Simulation summary

With PW91, we obtain for CsVBr3 [P63/mmc] (spins alternating (0001) planes) a largest spin moment on one atom of 2.376 μB. Experimentally, CsVBr3 (CsNiCl3 type, P63/mmc) has an ordered moment of 1.87 μB (for V, neutron diffraction).
With PBEsol+U, we obtain for silver chromium disulfide [P$\bar{3}$m1, no. 164] a largest spin moment on one atom of 2.920 μB. When AgCrS2 (R3m) is measured, the ordered moment is 2.66 μB (for Cr, at 1.5 K, by neutron diffraction, on a powder).